Calculated properties

We ran r²SCAN+rVV10 on Pt3Se2S4 (P3m1, trigonal) and found that its bulk modulus is 49 GPa.
When Zr6RuSb2 (P-62m) is calculated with DFT (r2SCAN), the bulk modulus is 122 GPa.
When GaRhSiO5 (Pnnm) is calculated with DFT (r2SCAN), the bulk modulus is 166 GPa.
When intermetallic TiMo2 (P-3m1, trigonal) is calculated with DFT (r2SCAN), the bulk modulus is 203 GPa.
When CsSc3S5 (cesium scandium sulfide) (C2/m, monoclinic) is calculated with r²SCAN+rVV10, the bulk modulus is 46 GPa.
We ran DFT (r2SCAN) on intermetallic RbBa2Pt8 (Cm, monoclinic) and found that its bulk modulus is 121 GPa.
We ran DFT (r2SCAN) on Zn3Re4Si5O6N10 (Cm, monoclinic) (no spin) and found that its bulk modulus is 232 GPa.
When orthorhombic perovskite CaMnO3 is calculated with r²SCAN+U, the bulk modulus is 194 GPa. Measurements on CaMnO3 (Pnma) find a bulk modulus of 173.4 GPa (orthorhombic perovskite, powder, synchrotron XRD in diamond anvil cell).
We ran DFT (r2SCAN) on Ba3SrAl8 (R3m) and found that its bulk modulus is 46 GPa.
We ran DFT (PBEsol) on La7ThTa7SiO32 (P1) and found that its bulk modulus is 143 GPa.
When intermetallic KIr8Ga6Bi2 (P4/mmm, tetragonal) is calculated with DFT (r2SCAN), the bulk modulus is 76 GPa.
When ZnPd3O6 (Cmmm) is calculated with DFT (r2SCAN), the bulk modulus is 202 GPa.
We ran DFT (r2SCAN) on Cu3AsSeS3 (Cm, monoclinic) and found that its bulk modulus is 78 GPa.
When PrWN3 (praseodymium tungsten nitride) (Pnma, orthorhombic) is calculated with DFT (r2SCAN), the bulk modulus is 254 GPa.
We ran r²SCAN+rVV10 on MgHfI3Cl3 (R3, rhombohedral) and found that its bulk modulus is 15 GPa.
When TbCoO3 (Pnma) is calculated with r²SCAN+U, the bulk modulus is 220 GPa.
When KAuTe (potassium gold telluride) (P63/mmc, hexagonal) is calculated with DFT (r2SCAN), the bulk modulus is 32 GPa.
We ran r²SCAN+rVV10 on Nb5MoTe4 (niobium molybdenum telluride) (Cmmm, orthorhombic) and found that its bulk modulus is 66 GPa.
When Au2As3 (gold arsenide) (C2/m, monoclinic) is calculated with DFT (r2SCAN), the bulk modulus is 72 GPa.
We ran r²SCAN+U on Fe9O10 (P-1) and found that its bulk modulus is 125 GPa.
When Ca3GeSe3S (P21, monoclinic) is calculated with r²SCAN+rVV10, the bulk modulus is 49 GPa.
We ran r²SCAN+U on LiMg4AlV4O10 (P-1, triclinic) and found that its bulk modulus is 171 GPa.
We ran DFT (r2SCAN) on LiAlSi2As4 (Pmn21, orthorhombic) and found that its bulk modulus is 63 GPa.
When CsInS2 (cesium indium sulfide) (C2, monoclinic) is calculated with r²SCAN+rVV10, the bulk modulus is 27 GPa.
We ran r²SCAN+rVV10 on Li5GaAs2S (I-4m2, tetragonal) and found that its bulk modulus is 46 GPa.
When ZnGeO3 (C2/m, monoclinic) is calculated with DFT (PBEsol), the bulk modulus is 122 GPa.
We ran DFT (r2SCAN) on Li2CaTiO4 (Pnma) and found that its bulk modulus is 66 GPa.
We ran r²SCAN+U on Cs2LiCeF6 (Fm-3m) and found that its bulk modulus is 37 GPa.
We ran DFT (r2SCAN) on Be2TiN2 (beryllium titanium nitride) (P63/mmc, hexagonal) and found that its bulk modulus is 249 GPa.
When Mn3Ge5 (P-4n2) is calculated with DFT (r2SCAN), the bulk modulus is 69 GPa.
When AlZr3Si2Se3 (Pmmn, orthorhombic) is calculated with DFT (r2SCAN), the bulk modulus is 111 GPa.
We ran DFT (r2SCAN) on PbAl2O4 (lead aluminum oxide) (Cm, monoclinic) and found that its bulk modulus is 96 GPa.